DFT results

| crystal | symmetry | system | method | remark | result | observed |
|---|---|---|---|---|---|---|
| C26H12Se8 | P-1 | - | HSE06+D3(BJ) | - | theoretical smallest valence-to-conduction band gap at the same k-point 2.312 eV; m_h* (harmonic average over directions) 1.917 m_0 | - |
| Ti2Bi | I4/mmm, tetragonal | under 8 GPa | AM05 | - | average DOS within approximately ±0.2 eV of the Fermi level 1.192 states/eV per atom | - |
| TaAgCu4 | F-43m | on the lattice of TaRhCu4 | HSE06 | - | theoretical bandgap 0.0 eV | - |
| CrMn2Pt | Fm-3m | - | PET-OMat-S (machine-learned potential) | - | mean atomic volume 14 Å³/atom | - |
| ScSbSe3 | P21/m | -0.8% biaxial strain in the (001) plane | rVV10 | - | m_e* 0.64 m_0 | - |
| AlB4N5 | I-4m2, tetragonal | (100) biaxial strain, ε = -0.5% | RS-DDH | - | theoretical smallest valence-to-conduction band gap at the same k-point 5.704 eV | - |
| Mg2AlVO6 | R3, rhombohedral | - | WC | - | m_h* (harmonic average over directions) 1.361 m_0 | - |
| Si2SbTe2Se | Pm, monoclinic | cell parameters taken from Ge2SbTe2Se | optB88-vdW | - | average DOS within approximately ±0.4 eV of the Fermi level 0.251 states/eV per atom | - |
| Hf2TiRu | P4/mmm, tetragonal | - | WC | doubtful: it includes the strain energy of another functional's geometry | formation energy per atom -0.3 eV atom⁻¹ | - |
| NbB4 | Immm, orthorhombic | - | HISS | - | theoretical bandgap 0.0 eV | - |
| Hg2Mn2SeTe3 | P3m1, trigonal | cell parameters taken from Hg2Zn2SeTe3 | r2SCAN | - | ⟨d_NN⟩ 2.673 Å; average Mn-site bond length (4 nearest neighbors) 2.699 Å | - |
| 2H delafossite silver aluminium oxide | - | (11-20) biaxial strain, ε = +1.2% | HSE06 | - | theoretical bandgap 2.8 eV | unstrained AgAlO2 (Pna21): band gap = 2.8 eV (powder) |